First-principles data

compound	space group	system	theory	remark	result	observed
ErYZnCd	#216	-	PET-OMat-S (machine-learned potential)	-	longitudinal speed of sound in a polycrystal 3.543 km/s; transverse speed of sound in a polycrystal 1.934 km/s; elastic Debye temperature 221.3 K	-
AlBi2FeO6	#12	-	GGA-PBEsol	-	net magnetic moment 0.2 μB per atom	-
wurtzite MgS	-	relaxed from Cmc2_1	rVV10	doubtful: it includes the strain energy of another functional's geometry	energy relative to the rocksalt structure -5.33 meV/atom	-
CuAu-ordered AlGaN2	P-4m2	-	GGA-PBE	-	calculated smallest direct gap 2.654 eV	-
Sn3Ge2SiN8	#6	-	GGA-PBEsol	-	volume 14 Å³ per atom	-
InGaO3	R3c	+1.6% uniaxial strain along [11-20], other dimensions held	GGA-PBEsol	-	energy relative to the unstrained cell 2.792 meV/atom; uniaxial stress, positive in tension 4.990 GPa	-
CuInW2O8	#15	(100)-plane biaxial strain: +2.4%	GGA-PBEsol	-	hole mass (harmonic mean over directions) 1.696 m_e; energy relative to the unstrained cell 8.185 meV/atom; mean in-plane stress, positive in tension 4.962 GPa	-
β-NaS	-	(0001)-plane biaxial strain: +1%	HSE06@PBE	-	calculated smallest direct gap 2.404 eV	-
PtNi2TeO6	R3	-	MACE-MPA-0 (machine-learned potential)	-	elastic constant C44 58.17 GPa; Poisson's ratio (Hill average) 0.352; longitudinal speed of sound in a polycrystal 5.410 km/s; transverse speed of sound in a polycrystal 2.585 km/s; elastic Debye temperature 379.9 K	-
CdPb4S5	#187	-	MS2	doubtful: it includes the strain energy of another functional's geometry	formation energy -0.4 eV per atom	-
cubic SrTiO3	#221	-	PET-MAD-S 1.6+D3(BJ) (machine-learned potential)	-	volume 12 Å³ per atom	volume = 11.91 Å³/atom (diffraction)
TaNbN2	#38	-	GGA-PBE	doubtful: it includes the strain energy of another functional's geometry	energy relative to the Pmma order 2.283 meV/atom	-
CdMnTe2	#122	P = 1.5 GPa	SCAN	doubtful: it includes the strain energy of another functional's geometry	enthalpy relative to the P3m1 structure -11.05 meV/atom	-
cubic Li3Bi	#225	(001)-plane biaxial strain: +1.2%	GGA-PBEsol	-	calculated smallest direct gap 1.053 eV	-
Ti2CrN3	#71	(001)-plane biaxial strain: -1.6%	SevenNet-0 (machine-learned potential)	-	energy relative to the unstrained cell 4.885 meV/atom; mean in-plane stress, positive in tension -5.290 GPa	-
Nb3MoO6	#146	-	LDA	doubtful: it includes the strain energy of another functional's geometry	formation energy -2.4 eV per atom	-